DFT results

Ti2Si in I4/mcm, dilute Y solute | DFT (r2SCAN) | Y solution enthalpy 1.70 eV | Y dissolution enthalpy under solute-saturated conditions 1.79 eV | relaxation volume of the Y solute 11.8 Å^3
PbAs2O6 in P-31m | DFT (r2SCAN) | shear modulus 62 GPa | Young's modulus E 160 GPa
Ni₅S₈ in F4̄3m | r2SCAN+rVV10 | bulk modulus 93 GPa
Cu5Au6 in Immm, (011) surface | RPBE | γ_surf 0.73 J/m2
alpha-Ti₂Be₁₇ | DFT (r2SCAN) | net magnetization 0.00 μ_B/atom
BaCuScSe₃ in Cmcm | r2SCAN+rVV10 | ΔEf -1.75 eV atom⁻¹
Ba₂ZnV₂O₈ in P2₁/c | DFT (r2SCAN) | average volume per atom 15.2 Å³/atom [experiment: volume 15.12 Å³/atom (diffraction)]
hafnium titanate in P2/c, spin polarisation off | DFT (r2SCAN) | bulk modulus 167 GPa [experiment: HfTiO4 (columbite-type (alpha-PbO2), disordered cations, Pbcn): bulk modulus 147 GPa (ceramic, 300 K, high-pressure x-ray diffraction)]
Fe₃Pt₄Ag in P4/mmm | DFT (r2SCAN) | bulk modulus 209 GPa
InTaO₃ in R3̄ | the RPA on parting layers (on PBEsol's orbitals, with r2SCAN+rVV10's spacing and relaxation) | RPA interlayer binding energy 12.4 meV/Å^2
Y₂Ta₃Si₄ in Pnma | DFT (r2SCAN) | ΔEf -0.80 eV atom⁻¹
SrAuAl₄Ge₂ in P4/mmm, elements: metals | DFT (r2SCAN) | minimum anti-site pair energy 1.55 eV
SrY2O in R-3m | r2SCANh | average volume per atom 26.3 Å³/atom
ThAl₃ in P6₃/mmc | DFT (r2SCAN) | ΔEf -0.43 eV atom⁻¹ [experiment: formation enthalpy -26.7 kcal/mol (298 K)]
SrHg₂ (101̄1) in P6/mmm | r2SCAN+rVV10 | γ_surf 0.69 J/m2
Pb₁₅Zr₁₆NbO₄₈ in P1 | DFT (r2SCAN) (remark: the magnetic order is undecided) | net magnetization 0.04 μ_B/atom
Th₄OsSe₃ in P2/c | r2SCAN+rVV10 | shear modulus 38 GPa | Young's modulus E 99 GPa
MgZn₃Te₄ in I4̄2m | HSE06+D3 | theoretical band gap Eg 2.59 eV [experiment: MgZn3Te4 (alloy, F-43m): band gap 2.4 eV (UV-vis-NIR transmittance)]
Cs₂GeI₄ in I4/mmm | G0W0@r2SCAN (with r2SCAN's spin-orbit coupling added) | theoretical min. direct gap (G0W0, incl. SOC) 1.43 eV | theoretical minimum direct gap minus fundamental gap from G0W0 with spin-orbit coupling 0.00 eV
LaMgGeSi in I41/amd, compare: mixture | DFT (LDA) | LDA equilibrium volume 20.88 Å³/atom | formation energy in the local density approximation -0.673 eV atom⁻¹
La2Rh2Zn in C2/c | DFT (r2SCAN) | mean formation energy of a set of vacancies 1.37 eV
PdCr₇N₁₆ in P6̄m2 | DFT (r2SCAN) | average volume per atom 8.6 Å³/atom
Nd2Fe15Co2 in R-3m | DFT (r2SCAN) (remark: 4f moments left out) | maximum magnetic moment on an individual atom 2.86 Bohr magnetons | μ0M 1.84 T | Fermi-level spin polarization magnitude 53 % | magnetic energy difference ΔE = E_other − EFM (lowest-energy other order) 141 meV per magnetic atom
Ti₃SnO₈ in Immm | r2SCAN, without spin-orbit coupling, at 300 K | electron DOS mass 1.42 mₑ | density of states effective mass of holes mdh 2.00 mₑ